We ran r²SCAN+rVV10 on NaS2Tb (space group R-3m) (remark: 4f moments left out) and found that its magnetic moment is 0.00 μB per atom.
We ran HSE on Hg3Te2I2 (space group Imma) and found that its theoretical band gap is 2.08 eV. Experimentally, Hg3Te2I2 (C2/c) has a band gap of 1.93 eV (direct).
We ran r²SCAN+D4 on LiAgPS3 (space group P-31m) and found that its volume per atom is 18.5 Å³ per atom.
When perovskite AlNSc3 is calculated with r²SCAN, the shear modulus is 94 GPa and the modulus of elasticity in tension is 222 GPa. In experiments on it, the Young's modulus is 249 GPa (cubic).
We ran r²SCAN on LaLu2Bi3 (space group P63/mcm) and found that its magnetic moment is 0.00 μB per atom.
When NbO6SmSr2 (space group P2_1/c) is calculated with GW (G₀W₀@r²SCAN) (remark: 4f levels left out), the theoretical band gap is 5.33 eV.
When Ca3Cs2Sb4Sn (space group P4_2/mcm) is calculated with GGA-PBE, the magnetic moment is 0.00 μB per atom.
We ran HSEsol on AuCl6GaRb2 (space group Fm-3m) and found that its theoretical smallest direct gap is 0.55 eV, its crystal density is 4.25 g/cm3 and its formation energy with respect to competing phases is 136 meV per atom.
When BeC2N4H2 (space group Cc) is calculated with GGA-PBE, the magnetic moment is 0.00 μB per atom.
We ran a fit to the RPA's screening (on r²SCAN's bands) on rhombohedral perovskite AlBiO3 and found that its range-separation parameter of the model dielectric function is 1.42 Å⁻¹.
We ran derived from G₀W₀@HSE06 on BaPtH4 (space group C2/c) and found that its G0W0 correction to the HSE06 band gap is 0.99 eV.
When Bi2CdS4 (space group C2/m) (gap: own, wavelength: 589, thickness: 500) is calculated with r²SCAN+rVV10 with independent particles and r²SCAN+rVV10's gap, at long wavelengths, the n(0) (IPA) is 3.33 and the independent-particle birefringence Δn in the long-wavelength limit is 0.214.
We ran HSE on Cu3S2Tl (space group P6_3/mmc) and found that its volume per atom is 26.4 Å³ per atom.
When CsRbNb2O6 (space group C2/m) is calculated with r²SCAN, the shear modulus is 18 GPa and the modulus of elasticity in tension is 49 GPa.
We ran GGA-PBE on Ga2Se2Te (space group Cc) (treated as non-magnetic) and found that its volume per atom is 28.0 Å³ per atom. Measurements on Ga2Se2Te (I41md) find a volume of 28.26 Å³/atom (diffraction).
We ran GGA-PBE on AsNSr3 (space group Pnma) and found that its formation energy from the elements is -0.90 eV atom⁻¹.
When Bi2Mn2Ra (space group P-3m1) is calculated with r²SCAN, the theoretical band gap is 0.48 eV.
When Fe3GeO6 (space group P1) is calculated with r²SCAN+U, the formation energy from the elements is -1.71 eV atom⁻¹.
We ran HSEsol on Rb2HgF4 (space group I4/mmm) and found that its theoretical smallest direct gap is 5.22 eV, its crystal density is 5.28 g/cm3 and its formation energy with respect to competing phases is 7 meV per atom.
We ran r²SCAN on AlBBe (space group P-3m1) and found that its shear modulus is 121 GPa and its modulus of elasticity in tension is 282 GPa.
We ran GGA-PBE on AsKSn (space group P6_3mc) and found that its volume per atom is 32.7 Å³ per atom. Experiment gives it a volume of 31.21 Å³/atom (diffraction).
When ZrTiCu2 (space group P3m1) is calculated with GGA-PBE, the volume per atom is 15.8 Å³ per atom.
We ran G0W0 with the Bethe-Salpeter equation (from r²SCAN) on vacancy-ordered double perovskite Br6Cs2Hf (space group Fm-3m) and found that its theoretical optical energy gap from BSE on top of G0W0 is 4.36 eV, its lowest direct exciton energy (G0W0+BSE) is 4.38 eV and its theoretical electron–hole binding energy counted in the optical gap E_opt is 1.41 eV.
We ran GGA-PBE on OsPd2ReTi4 (space group P4/mmm) and found that its volume per atom is 15.4 Å³ per atom.